First-principles data

compound & symmetry & system & functional & result & observed \\
\hline
Ga$_2$AlPAs$_2$ & I$\bar{4}$m2 & at p = 1 GPa & hybrid DFT (HSE06) & computed smallest direct gap 2.254 eV & - \\
RbSc$_2$Br$_7$ & Cmmm & - & MS0 & computed smallest direct gap 2.451 eV & - \\
stannite Ag$_2$CdSnSe$_4$ & - & - & hybrid DFT (HSE06) & computed smallest direct gap 0.715 eV & - \\
NaGaO$_2$ & I$\bar{4}$2d & - & hybrid DFT (HSE06) & computed smallest direct gap 4.494 eV & - \\
GaAl$_2$As$_2$Sb & I$\bar{4}$m2 & [100] axis strained uniaxially by +1.5% & evGW@r²SCAN & computed smallest direct gap 1.974 eV & - \\
HfPt$_2$S$_6$ & R$\bar{3}$ & - & vdW-DF3-opt2 & computed smallest direct gap 1.295 eV & - \\
Ag$_2$HgSnS$_3$Se & Cm & [010] axis strained uniaxially by +2% & hybrid DFT (HSE06) & computed smallest direct gap 0.856 eV; energy relative to the unstrained cell 1.466 meV/atom; uniaxial stress, positive in tension 0.955 GPa & - \\
InGaAlN3 & P3m1 & +2% uniaxial strain along [0001] & DFT (PBEsol) & computed smallest direct gap 0.652 eV & - \\
Ga$_4$PAs$_3$ & R3m & - & hybrid DFT (HSE06) & computed smallest direct gap 1.588 eV & Ga4PAs3 (alloy, F-43m): band gap = 1.72 eV (film, photoluminescence) \\
CsAgC$_2$ & P4$_2$/mmc & - & DD-r²SCANH & computed smallest direct gap 4.777 eV & - \\
Hf$_2$TiS$_6$ & P$\bar{3}$m1 & (0001) in-plane biaxial strain of -2% & rev-vdW-DF2 & computed smallest direct gap 0.486 eV & - \\
GaB$_2$N$_2$P & I$\bar{4}$m2 & at p = 6 GPa & DFT (PBEsol) & computed smallest direct gap 0.786 eV & - \\